According to r2SCAN meta-GGA, La2NS [R-3m, #166] has an average volume per atom of 21.9 Å3/atom. According to ΔSCF with r2SCAN (spin-purified singlet), the C_B(0,1)–C_N(-1,-1) defect pair in hBN under (−0.5, −0.5)% strain has a zero-phonon line energy of 2.592 eV. At the r2SCAN+rVV10 level, GdHBr [R-3m] shows an E_form of -1.42 eV/atom. At the r2SCAN+rVV10 level, Rh2TlP2 (001) [I4/mmm, #139] (another cut) shows a surface energy per unit area of 0.44 J/m². According to r2SCAN meta-GGA, ThIr [Cmcm] has an average volume per atom of 23.4 Å3/atom. At the HSE06 hybrid DFT level, aluminum tetraoxycarbide (Al4CO4) [Cmc21, #36] shows a calculated minimum direct band gap of 4.98 eV. According to r2SCAN+rVV10, the (01-12) surface of Li2CeN2 [P-3m1] has a surface energy per unit area of 1.10 J/m². According to HSE (33% exact exchange) with PBEsol spin-orbit shift, GaAs containing 10^17.2 Zn atoms/cm³, grown at 550 °C and anion richness 0.3 (0 = anion-poor, 1 = anion-rich) has an acceptor depth of 0.0236 eV. According to r2SCAN+rVV10, cubic potassium zinc fluoride has an average volume per atom of 13.1 Å3/atom. Measurements on it find a volume of 13.29 Å³/atom (diffraction). At the r2SCAN meta-GGA level, YRh4In4 [R-3m, #166] shows a density of 9.45 g/cm3, an energy relative to competing phases of 40 meV/atom, a cohesive energy of 4.54 eV/atom and an electronic DOS g(E_F) of 0.56 per eV per atom. At the VASP (PBEsol) level, Ge:Ga ([Ga] = 10^19.6 cm⁻³) grown at 750 °C (remark: an upper limit) shows a log10 of the compensating charge concentration in cm⁻³ of 12. According to HSE06 hybrid DFT, YOBr [P4/nmm] has a calculated E_gap of 5.69 eV. At the learned potential, on a structure that it relaxed and DFT didn't level, the (001) surface of ReAlSi [P4/nmm] shows an E_ads(C) from an ML potential on its own relaxed geometry without DFT relaxation of 1.69 eV, an E_ads(O) from an ML potential on its own relaxed geometry without DFT relaxation of -1.60 eV and a ΔE_C* − ΔE_O* (ML potential, geometry relaxed by the same potential and not by DFT) of 3.29 eV. According to r2SCAN meta-GGA, bismuth uranate (Bi2UO6) [P-3m1, #164] has an average volume per atom of 13.9 Å3/atom. At the r2SCAN+rVV10 level, Nb3Rh2Hg2 (001) [I4/mmm, #139] shows a surface energy per unit area of 1.08 J/m². At the HSE06 with spin-orbit coupling level, TlBiO2 [C2/c, #15] shows a calculated E_gap of 1.70 eV.